Simulation summary

crystal; space group; system; method; result; experimental value
ordered Sr0.5Ca0.5I2; P2/m, no. 10; -2% biaxial strain parallel to (100); HSE06+D3; "longest distance from I to its first shell of neighbours 3.258 Å; strain normal to the (100) plane 1.637 %"; -
MgZn3Te4; P-4m2; -; GGA-PBEsol; computed smallest direct gap 1.393 eV; MgZn3Te4 (alloy, F-43m): band gap = 2.4 eV (UV-vis-NIR transmittance)